With r²SCAN, we obtain for wurtzite GaAs a r2SCAN-calculated ε_inf of 11.08. In the lab, GaAs (cubic, F-43m) shows an electronic permittivity of 10.9. With r²SCAN, we obtain for a CdGaSbS(11-20) slab [R3m] an ionization potential (IP) of 5.1 eV. With G₀W₀@r2SCAN, we obtain for langasite-type Ca3Al3NbSi2O14 a G0W0 Fermi surface complexity factor for holes of 6.2, a single-shot GW effective mass of holes in the lightest direction of 0.98 mₑ, a G₀W₀ quasiparticle hole mass in the direction of largest mass of 11.45 mₑ, an assured hole complexity factor (G0W0) of 1.6 and an assured DOS mass md* for holes from G₀W₀ of 5.09 mₑ. Calculations on SrP2O6 [P21/c] with r²SCAN yield a maximum directional lattice thermal conductivity at 300 K from the Boltzmann transport equation with r2SCAN of 2.72 W m⁻¹ K⁻¹. Calculations on μ-Nb6Co7 [R-3m] with r²SCAN yield a calculated density of 8.94 g cm⁻³, a formation energy with respect to competing phases of 37 meV per atom, an atomisation energy per atom of 5.59 eV per atom and a total DOS at the Fermi energy of 0.88 per eV per atom. Calculations on SrGaGe [P63/mmc] with r²SCAN yield an rms electron velocity at the Fermi level of 4.76 10⁵ m/s, a Drude plasma frequency for E ∥ a of 2.44 eV, a plasma frequency ωp along b of 2.44 eV and a plasma energy along the c direction of 3.47 eV. Calculations on Mg4Nb6O19 [I23] with the Bethe-Salpeter equation (on r2SCAN's bands, from G0W0's gap) yield a calculated optical gap (first bright exciton, based on the G₀W₀ band gap) of 3.56 eV. Calculations on ZnBeGe2N4 [I-4] with r²SCAN yield a heat of formation of -0.5 eV per atom. With phonons at Γ and the response to a field (r2SCAN), we obtain for Ag2ZnGeTe4 [I-4] a static permittivity entered in the AMSET transport calculation of 13.9 and an effective phonon energy for polar optical scattering of 19 meV. With r²SCAN, we obtain for TiGeSi [Cmcm] a net magnetization of 0.0 Bohr magnetons per atom. With the Boltzmann equation for a metal (r2SCAN, scaled by Ziman's formula, with PBEsol's spin-orbit correction), we obtain for CsAuCd2 [R3m] a phonon-limited resistivity at 77 K from the Ziman formula (r2SCAN, including any spin-orbit correction) of 6.60 μΩ cm. Calculations on Pu2Si3 [Fmmm] with r²SCAN yield a heat of formation of -0.5 eV per atom. With r²SCAN, we obtain for Cr8Tc [I4/mmm] a calculated density of 7.34 g cm⁻³, a formation energy with respect to competing phases of 36 meV per atom, an atomisation energy per atom of 3.76 eV per atom and a total DOS at the Fermi energy of 0.31 per eV per atom. Calculations on C49 TiSi2 with Meep, on r2SCAN yield a contrast of the reticle's dense line/space pattern of 90.9 % and a best focus (BF) difference between two pitches on the photomask of 8.0 nm. Calculations on Gd3CuO6 [P-1] with r²SCAN yield a heat of formation of -3.0 eV per atom. Calculations on GaAl2N3 [Cmc21] (temperature: 300) with r²SCAN yield a maximum directional lattice thermal conductivity at 300 K from the Boltzmann transport equation with r2SCAN of 113.34 W m⁻¹ K⁻¹, a r2SCAN-BTE orientationally averaged lattice thermal conductivity at 300 K in the isotopically pure limit of 113.81 W m⁻¹ K⁻¹, a four-phonon contribution to the total scattering rate of heat-carrying phonons at 300 K (BTE, r2SCAN) of 1.7 %, a thermal-conductivity-weighted median phonon mean free path at 300 K from r2SCAN BTE calculations of 642.7 nm, a κ_lat along the a axis at 300 K from the phonon Boltzmann equation in r2SCAN of 106.16 W m⁻¹ K⁻¹ and a κL along b at 300 K (r2SCAN, phonon BTE) of 109.96 W m⁻¹ K⁻¹. With r²SCAN, we obtain for a L12 MnPt3(111) slab a surface energy of 1.8 J m⁻². With r²SCAN, we obtain for YAuSi [P63/mmc] a volume per atom of 21 Å^3/atom. In the lab, YAuSi (P63mc) shows a volume of 20.03 Å³/atom (diffraction). With r2SCAN, for the best-conducting or the mean polarisation, we obtain for NaCu2Te2 [P-3m1] a lowest plasmon resonance energy (max-conductivity or avg. polarization) of 2.00 eV. Calculations on Mg3Ga [Pm-3m] with r²SCAN yield a volume per atom of 20 Å^3/atom. Calculations on Lu2Se [P63/mmc] with GGA-PBEsol yield a heat of formation of -1.0 eV per atom. With r²SCAN, we obtain for a Fe7Co2(01-12) slab [P-3m1] a work function Φ of 4.4 eV. Calculations on Sc5As4S [Immm] with r2SCAN with the coupling to phonons yield a Sommerfeld constant from r2SCAN with any spin-orbit coupling correction included of 5.61 mJ/(mol K²). Calculations on HfCoBi [Pmma] with r2SCAN+rVV10 yield a volume per atom of 22 Å^3/atom. With r2SCAN+rVV10, we obtain for the (102) surface of Hg5Pb [Pmmn] a surface energy of 0.4 J m⁻². Calculations on a Ga2SbP(110) slab [I-42d] with r²SCAN yield a surface energy of 0.7 J m⁻². With r2SCANh, we obtain for Ca2YNbO6 [P21/c] (remark: without LO-TO splitting) a top zone-centre optical mode of 783 1/cm. With r²SCAN, we obtain for Fe4Al3Si [P4/mmm] a calculated electronic band gap of 0.0 eV. Calculations on AgGdTe2 [P-421m] (temperature: 300, mass of: Ag, mass: 197.0) with Boltzmann equation in PET-OMat, on a structure that the potential relaxed and DFT didn't, with Ag's mass set to 197 yield a direction-averaged lattice thermal conductivity κ_lat at 300 K from the phonon BTE with a machine learning potential and one element's atomic mass altered of 0.67 W m⁻¹ K⁻¹, a phonon thermal conductivity κph in the best heat-conducting direction at 300 K with the mass of one atomic species altered (Boltzmann transport, machine learning interatomic potential) of 0.68 W m⁻¹ K⁻¹, a phonon thermal conductivity κph in the lowest-κ direction at 300 K, from the Boltzmann equation with an ML potential and a modified mass for one element of 0.65 W m⁻¹ K⁻¹, a ratio of maximum to minimum directional lattice thermal conductivity at 300 K from the Boltzmann transport equation with a machine learning potential and a modified atomic mass for one element of 1.04, an average isotopically pure lattice thermal conductivity at 300 K (BTE, machine-learning potential, atomic mass of one element changed) of 0.67 W m⁻¹ K⁻¹ and a phonon ⟨Γ/ω⟩ at 300 K (MLIP, BTE, modified mass for one element) of 6.54 %. With r2SCAN+rVV10, we obtain for LiMg2InTe4 [I-42m] a K0 of 33 GPa. With r2SCANh, we obtain for Hg4Se3S [P-43m] a volume per atom of 28 Å^3/atom. With HSE, we obtain for RbCeCuSe3 [Cmcm] a calculated smallest direct gap of 1.80 eV.